DFT results

formula; space group; system; functional; remark; result; experiment
BaSr2MgP2O; I4mm; -; MACE-MPA-0 (machine-learned potential); -; enthalpy of formation -1.3 eV atom⁻¹; -
Ge2HCl5; P21/c, No. 14; -; DFT (r2SCAN); doubtful: it includes the strain energy of another functional's geometry; enthalpy of formation -0.8 eV atom⁻¹; -
K2NiF4-type calcium orthogermanate; -; under uniaxial strain of +1.5% in the [110] direction, other dimensions fixed; vdW-DF-cx; -; calculated bandgap energy 2.6 eV; -
Cd2CoPtN; P4/mmm, No. 123; -; DFT (r2SCAN); -; enthalpy of formation 0.2 eV atom⁻¹; -
Nb8Re; I4/mmm, No. 139; pressure: 16 GPa; r²SCAN+rVV10; -; mean atomic volume 16 Å3/atom; -
AlNiO3; R3c, No. 161; -; MACE-MPA-0 (machine-learned potential); without LO-TO splitting; maximum zone-center phonon frequency (no LO-TO splitting) 604 1/cm; -
half-Heusler YNiBi; F-43m; +1% biaxial strain in the (001) plane; optB88-vdW; -; "strain-induced change in total energy 2.710 meV per atom; mean in-plane stress (negative in compression) 1.865 GPa"; -
TiVWCo9; R3m, No. 160; -3.6% biaxial strain parallel to (11-20); DFT (r2SCAN); -; mean atomic volume 11 Å3/atom; -
Pb3Y2MoO9; P-3m1; -; B1WC; -; calculated bandgap energy 3.2 eV; -
NbSn2Se3S3; R3, No. 146; -; HSE06+D3(BJ); -; density of electronic states g(E) within roughly 0.2 eV on either side of the Fermi level 0.172 states/eV per atom; -
ordered Si0.375Ge0.625; R3m, No. 160; +3% biaxial strain parallel to (0001); B3PW91; -; calculated bandgap energy 0.9 eV; -
CsSrP; P4/nmm, No. 129; lattice parameters set to CsCaP values; DFT (r2SCAN); -; bulk modulus K 31 GPa; -
Ge2Sb2Se5; Cm, No. 8; +1% uniaxial strain parallel to [100]; mBJ; doubtful: the cells may differ in a second way, such as a distortion that only some of them made, so their differences needn't come from the stated change; calculated bandgap energy 0.2 eV; -
Cu4Zr2Te5S; Cm, No. 8; -; MACE-MPA-0 (machine-learned potential); -; enthalpy of formation -0.6 eV atom⁻¹; -
LaPd4Zn; P-6m2, No. 187; -; GAM; -; mean atomic volume 20 Å3/atom; -
ordered Mg0.5Zn0.5Se; P3m1, No. 156; -; DFT (PBEsol); -; "m_h* (harmonic average over directions) 0.344 m0; isotropic shear modulus μ (Hill approximation) 19.18 GPa; E_Hill 51.55 GPa; C11 82.41 GPa; C12 43.35 GPa"; -
C12H14N4O2; P21/c, No. 14; pressure: 1.5 GPa; rVV10; doubtful; m_h* (harmonic average over directions) 6.364 m0; -
C5H5FIN; P21/m, No. 11; pressure: 4.5 GPa; r²SCAN+D3(BJ); doubtful; m_h* (harmonic average over directions) 1.378 m0; -
MgZnGeSiAs4; I-4, No. 82; +1.2% uniaxial strain parallel to [110]; DFT (r2SCAN); -; "strain-induced change in total energy 0.937 meV per atom; uniaxial tensile stress (negative in compression) 1.073 GPa"; -
Co4Ni4N; I4/mmm, No. 139; +1.2% uniaxial strain parallel to [001]; DFT (r2SCAN); -; "density of electronic states g(E) within roughly 0.2 eV on either side of the Fermi level 0.872 states/eV per atom; degree of spin polarisation around E_F -76.22 %; highest spin moment of any atom 1.715 μB"; -
Pb5S2Se2Te; C2/m, No. 12; -0.75% uniaxial strain parallel to [010]; PET-OMAD-S (machine-learned potential); -; mean atomic volume 28 Å3/atom; -
TiNi4S4; I-42m, No. 121; -; DFT (LDA); -; mean atomic volume 15 Å3/atom; -
LiAlSe2 (lithium aluminum selenide); I-42d, No. 122; -; hybrid DFT (HSE06); -; calculated bandgap energy 4.0 eV; LiAlSe2 (Pna21): band gap = 3.6 eV (powder, optical band gap)
TiNb3CN3; P3m1, No. 156; -; DFT (LDA); doubtful: it includes the strain energy of another functional's geometry; enthalpy of formation -1.3 eV atom⁻¹; -
YTeCl; -; sheet, on the lattice of BiTeCl; DFT (LDA); doubtful; ionization potential 6.3 eV; -
Lu2S3 (lutetium sulfide); Fddd, No. 70; -; MACE-MPA-0 (machine-learned potential); -; mean atomic volume 24 Å3/atom; -
HfCoGa2; Cmcm, No. 63; +2% (100) biaxial strain, out-of-plane dimension fixed; hybrid DFT (HSE06); -; density of electronic states g(E) within roughly 0.2 eV on either side of the Fermi level 0.330 states/eV per atom; -
SiGe5O12; Cm, No. 8; pressure: 3 GPa; DFT (r2SCAN); -; mean atomic volume 13 Å3/atom; -
CrGaBr2F; P4/mmm; spins ferromagnetic; DFT (r2SCAN); -; "density of electronic states g(E) within roughly 0.4 eV on either side of the Fermi level 0.151 states/eV per atom; degree of spin polarisation around E_F 91.78 %; highest spin moment of any atom 3.485 μB"; -
Ag4Al3GaTe8; Cm, No. 8; -3% uniaxial strain parallel to [001]; SevenNet-l3i5 (machine-learned potential); -; mean atomic volume 32 Å3/atom; -
CrFePt6; P4/mmm, No. 123; +1.6% biaxial strain parallel to (110); vdW-DF-cx; -; calculated bandgap energy 0.0 eV; -
SeOCl2; P21/m, No. 11; pressure: 0.5 GPa; HSE06+D3(BJ); -; "calculated lowest direct bandgap 4.363 eV; median optical excitation energy 7.814 eV"; -